Simulation summary

AK13 run on lead zirconium oxide PbZrO3 (Amm2), +0.75% axial strain in the [001] direction finished: average electron effective mass = 0.46 m_0
vdW-DF3-opt2 run on In2PSb (P-4m2) finished: DOS near EF (about ±0.2 eV) = 0.409 states/eV per atom, ⟨vF⟩ = 9.480 10⁵ m/s
optPBE-vdW run on Ag3Cd (Pm-3m) finished: cell volume per atom = 18.8 Å3/atom
PET-OMat-S (machine-learned potential) run on CaAlSbS (R3m) (remark: without LO-TO splitting) finished: highest Γ-point phonon frequency = 368 cm^-1
r²SCAN+rVV10 run on Ag9Al5Zn intermetallic (R3) finished: DOS near EF (about ±0.4 eV) = 0.288 states/eV per atom
DFT (PBEsol) run on rubidium sodium vanadium oxide RbNa2VO4 (I-42m), constrained to the KNa2VO4 lattice finished: average electron effective mass = 2.09 m_0
DFT (PBEsol) run on CaCoSn (P4/nmm) finished: cell volume per atom = 21.5 Å3/atom
HSE06 hybrid DFT run on scheelite-type PbWO4 (I41/a) finished: computed band gap = 4.52 eV; vs observed: optical gap 3.8 eV (Urbach fit of room-temperature absorption edge)
optB86b-vdW run on ordered Sn0.5Ge0.5As (I-42d) (remark: doubtful: it includes the strain energy of another functional's geometry) finished: ΔEf = 0.14 eV/atom
DFT (PBEsol) run on Zr6SiAs2 (P-62m), on the lattice of Zr6SiSb2 finished: computed band gap = 0.00 eV
DFT (PBEsol) run on Bi2Te3 (I41md) finished: ΔEf = 0.04 eV/atom; vs observed: Bi2Te3 (R-3m): formation enthalpy -77.4 kJ/mol (298 K)
r2SCAN meta-GGA run on yttrium scandium indium nitride YSc6InN8 (C2/m) finished: min. In–1NN distance = 2.259 angstrom, d_max from In to its first coordination shell = 2.383 angstrom
PET-OMat-S (machine-learned potential) run on lutetium niobium selenide LuNbSe4 (C2/c), -0.5% biaxial strain parallel to (001) finished: cell volume per atom = 24.3 Å3/atom
DFT (PBEsol) run on Co4Pt5Cu (P4/mmm), +1% biaxial strain in the (001) plane finished: magnetic moment per atom = 0.93 Bohr magnetons per atom
LAK run on tin silicide SnSi5 (P-3m1) finished: computed band gap = 0.00 eV
r2SCAN meta-GGA run on silver gallium telluride AgGaTe2 (Amm2), -1.6% axial strain in the [010] direction finished: unit-cell parameter a = 8.958 angstrom, b = 8.692 angstrom, lattice parameter c = 12.75 angstrom, theoretical density = 5.792 g/cm3, average nearest-neighbor distance ⟨dNN⟩ = 2.659 angstrom, min. Ga–1NN distance = 2.609 angstrom; vs observed: unstrained AgGaTe2 (chalcopyrite, I-42d): density 6.05 g/cm³ (X-ray)